SiO$_{2}$(010) slab [Pna2$_{1}$, orthorhombic], 10.6 Å film; HSE; calculated bandgap 5.49 eV [experiment: bulk SiO2 (phase not stated): band gap 9.0 eV (300 K)]
ordered K$_{0.75}$Na$_{0.25}$Au$_{2}$ [P3m1, trigonal]; PBE+D3 (remark: doubtful: it includes the strain energy of another functional's geometry); KAu$_{2}$–NaAu$_{2}$ mixing energy (P63/mmc endmembers as reference) 6.368 meV per atom
rocksalt TiN(110) slab [Fm$\bar{3}$m, cubic], 6.0 Å film; PET-OMat-S (machine-learned potential); surface formation energy 2.68 J/m²
SnAuLu, (110)-oriented slab, about 7 Å thick; GGA-PBE; average DOS within approximately ±0.2 eV of the Fermi level 0.951 states/eV per atom
TaTiSi$_{4}$ [C2, monoclinic], Al$_{Si}$ center (site 1 of 4), 1 in 20; GGA-PBEsol; average DOS within approximately ±0.4 eV of the Fermi level 0.370 states/eV per atom
ZrRbCsCl$_{6}$ [F$\bar{4}$3m, cubic], neutral Li$_{i}$ center, 36-atom cell; GGA-PBEsol (remark: doubtful); cell spin magnetic moment 0.000 μ_B; maximum spin magnetic moment on a single atom 0.000 μ_B
NiPt$_{3}$Si$_{4}$ [Pmc2$_{1}$, orthorhombic]; GGA-PBEsol; cell volume per atom 14.2 Å³ per atom
GaS, neutral v$_{S}$ center in a sheet, 36-atom cell; GGA-PBE; z$_{max}$ − z$_{min}$ of the atomic positions 4.869 angstrom; mean radial displacement of the defect's first coordination shell (positive outward) -0.224 angstrom; maximum host-atom displacement 0.266 angstrom
Sb$_{2}$SeTe$_{2}$ [R3m, rhombohedral], two-dimensional (2D) nanosheet, 1 layer; PBE+D3 (remark: doubtful); ionization energy 4.90 eV
NiPS [P2$_{1}$3, cubic], Br$_{S}$ center, 1 in 8; GGA-PBE; average DOS within approximately ±0.4 eV of the Fermi level 0.501 states/eV per atom
Mg$_{3}$P$_{2}$ [P$\bar{3}$m1, trigonal]; PET-OMAD-S (machine-learned potential); E$_{form}$ -0.64 eV atom⁻¹ [experiment: Mg3P2 (cubic, Ia-3): formation enthalpy -0.966 eV/atom]
CuTa$_{2}$S$_{4}$ [P3m1, trigonal], Se$_{S}$ center (site 3 of 4), 1 in 16; PBE+D3(BJ); a 3.335 angstrom; lattice constant c 12.59 angstrom; average bond length at the dopant site (3 nearest neighbors) 2.585 angstrom; per-atom volume change ΔV/V$_{0}$ 0.886 %
InAgTe$_{2}$ [R3m, rhombohedral]; SevenNet-0 (machine-learned potential) (remark: doubtful: it relaxed to a cell whose proportions differ from the given one's by over 8%); cell volume per atom 30.6 Å³ per atom [experiment: InAgTe2 (I-42d): volume 33.02 Å³/atom (diffraction)]
α-GeTe(11$\bar{2}$0) slab [R3m, rhombohedral], 16.6 Å film; GGA-PBE; calculated bandgap 0.60 eV [experiment: bulk GeTe (R3m): optical gap 0.5 eV]
rock-salt YN [Fm-3m], (110) surface, 5.1 Å film; SCAN; E$_{vac}$ − E$_{F}$ 2.78 eV
zincblende GaSb [F$\bar{4}$3m, cubic]; GGA-PBE; cell volume per atom 30.0 Å³ per atom
TiBiAl2O6 [R3]; r²SCAN (remark: doubtful: it includes the strain energy of another functional's geometry); E$_{form}$ -2.66 eV atom⁻¹
Hf$_{2}$CaSrO$_{4}$F$_{4}$ [Pm, monoclinic]; GGA-PBE (remark: doubtful); hole effective mass m$_{h}$* harmonically averaged over directions 6.088 mₑ
Al$_{3}$In$_{3}$P$_{2}$Sb$_{4}$ [P3m1, trigonal], N$_{P}$ center (next to 4 In), 1 in 6; PBE+D3(BJ); calculated HOMO-LUMO energy gap ΔE$_{HL}$ 0.000 eV
KLiBi2O6 [R3], neutral Li interstitial, 30-atom cell; GGA-PBE; calculated HOMO-LUMO energy gap ΔE$_{HL}$ 0.000 eV
NbTaC(11$\bar{2}$0) slab [P3m1, trigonal], 6.3 Å film; GGA-PBE; E$_{vac}$ − E$_{F}$ 3.49 eV
NbS$_{2}$ [P6$_{3}$/mmc, hexagonal], two-dimensional (2D) nanosheet, 1 layer; PBE+D3(BJ); E$_{form}$ -1.08 eV atom⁻¹
chalcopyrite InCuSe$_{2}$(110) slab, 8.3 Å film; HSE06+D3(BJ)-ATM; calculated bandgap 1.45 eV [experiment: bulk InCuSe2 (chalcopyrite, I-42d): band gap 1.04 eV (300 K)]
ordered Si$_{1.5}$Ge$_{0.5}$C(100) slab [Imm2, orthorhombic], 6.2 Å film; GGA-PBE; ionization energy 5.27 eV
PbSnNi$_{3}$S$_{2}$ [R$\bar{3}$m, rhombohedral]; SevenNet-0 (machine-learned potential); cell volume per atom 17.4 Å³ per atom
cubic Rb$_{2}$S(111) slab, 18.1 Å film; GGA-PBE; ionization energy 2.89 eV
V$_{2}$LuYO$_{8}$ [I$\bar{4}$, tetragonal]; GGA-PBEsol; hole effective mass m$_{h}$* harmonically averaged over directions 2.161 mₑ
GaInSeTe [R3m, rhombohedral], two-dimensional (2D) nanosheet, 1 layer; HSE; calculated minimum direct energy gap 1.202 eV
rutile MgF2 [P42/mnm], (001) surface, 7.5 Å film; HSE06@PBE; calculated bandgap 8.14 eV [experiment: bulk MgF2 (P42/mnm): band gap 12.2 eV]
MoSi$_{4}$C$_{5}$ [R3m, rhombohedral]; GGA-PBEsol; E$_{form}$ -0.05 eV atom⁻¹
GeSb$_{2}$Se$_{2}$Te$_{2}$ [R3m, rhombohedral]; optB88-vdW (remark: doubtful: it includes the strain energy of another functional's geometry); E$_{form}$ -0.16 eV atom⁻¹
Pd6Si2Ge [P-6]; PET-OMat-S (machine-learned potential); E$_{form}$ -0.65 eV atom⁻¹